Computed values

When cubic perovskite LaAlO3 is calculated with DFT (r2SCAN), the computed E_g^dir is 4.142 eV. Experiment gives LaAlO3 (R-3c) a band gap of 5.6 eV (single crystal, optical measurement).
When Ge4 Si3 Sn1 [Amm2, No. 38] (biaxial ε_∥ = +2.4%, (001) plane) is calculated with GFN1-xTB (tight binding) (remark: doubtful: the gap is so narrow that the bands may be crossed or inverted), the computed E_g^dir is 0.033 eV.
We ran PBEsol+D3 on Cd2Zn6S7Se [P3m1] (+1.6% biaxial strain in the (0001) plane) and found that its computed E_g^dir is 1.491 eV.
When Hg1 O4 S1 [Pmn2_1, No. 31] is calculated with DFT (PBE), the computed E_g^dir is 2.226 eV.
We ran HSEsol on O7 Sc2 Sn2 [Fd-3m, No. 227] (at 12 GPa) and found that its computed E_g^dir is 4.708 eV.
We ran HSE06@PBE on c-Zr3N4 [I-43d, No. 220] and found that its computed E_g^dir is 1.905 eV. As measured, Zr3N4 (I-43d) has a band gap of 1.6 eV (cubic Th3P4 type, direct; spectroscopy combined with theory, soft X-ray spectroscopy).
We ran DFT (LDA) on rock-salt RbF [Fm-3m, No. 225] and found that its computed E_g^dir is 6.002 eV. In the lab, RbF (Fm-3m) shows a band gap of 10.3 eV.
We ran GW (G0W0 from PBE) on H2 K1 Na1 Te2 [Pm, No. 6] (uniaxial [010] strain of +3.6%, laterally clamped) and found that its computed E_g^dir is 3.743 eV.
We ran DFT (LDA) on Al1 Ga1 Sb2 [Cm, No. 8] (biaxial ε_∥ = +1.6%, (001) plane) and found that its computed E_g^dir is 0.166 eV.
We ran HSE06@PBE on CaZnSeTe [R3m] (at 1.5 GPa) and found that its computed E_g^dir is 2.142 eV.
We ran PBE+D3(BJ) on Br6 Cd1 Pt1 [R-3m, No. 166] and found that its computed E_g^dir is 1.083 eV.
We ran HSE06+D3(BJ) on cuprite Cu2O and found that its computed E_g^dir is 1.947 eV. Measurements on Cu2O (Pn-3m) find a band gap of 2.17 eV (cuprite, single crystal, 1.2 K, optical absorption).
When Mg2 O3 Zn1 [I4/mmm, No. 139] (+4.5% [001]/[110] shear strain) is calculated with HSE06@PBE, the computed E_g^dir is 4.914 eV.
We ran HSE03 on Li4 N4 Nb1 Y1 [P2/m, No. 10] and found that its computed E_g^dir is 1.722 eV.
We ran HSE06@PBE on In2 S1 Se1 [R3m, No. 160] (-1.5% uniaxial strain parallel to [0001]) and found that its computed E_g^dir is 0.986 eV.
When 4H-SiC [P63mc] (+2.4% biaxial strain in the (0001) plane, other dimensions held) is calculated with GW (G0W0 from PBE), the computed E_g^dir is 4.190 eV. In experiments on unstrained SiC (cubic, F-43m), the smallest direct gap is 6.0 eV (300 K).
We ran DFT (LDA) on As2 Ba2 Pb1 [Cmc2_1, No. 36] and found that its computed E_g^dir is 0.559 eV.
We ran PBE+D3(BJ) on As2 Se3 [C2/m, No. 12] (+1% uniaxial strain parallel to [001]) and found that its computed E_g^dir is 0.643 eV. When unstrained As2 Se3 (phase not stated) is measured, the smallest direct gap is 2.2 eV (single crystal, optical absorption and photoconduction).
We ran DFT (PBEsol) on Al2 Ga1 N5 Y2 [R3m, No. 160] and found that its computed E_g^dir is 2.071 eV.
We ran DFT (r2SCAN) on Al1 Cu2 Ga1 O4 [P-3m1, No. 164] (-3% equibiaxial strain in (0001), other strain components zero) and found that its computed E_g^dir is 2.735 eV.
When beta-Si3N4 (at 9 GPa) is calculated with DFT (r2SCAN), the computed E_g^dir is 5.332 eV. In the lab, Si3N4 (c (cubic), Fd-3m) at ambient pressure shows a band gap of 4.8 eV.
When Ca1 O2 Zn1 [P3m1, No. 156] (-4.5% equibiaxial strain in (11-20), other strain components zero) is calculated with DFT (r2SCAN), the computed E_g^dir is 2.260 eV.
We ran DFT (r2SCAN) on Al2 La1 O6 Y1 [I-42m, No. 121] and found that its computed E_g^dir is 4.217 eV.
We ran r2SCAN+D3(BJ) on As1 Cd1 P1 Rb4 [R3m, No. 160] (using the K4CdAsP cell parameters) and found that its computed E_g^dir is 1.357 eV.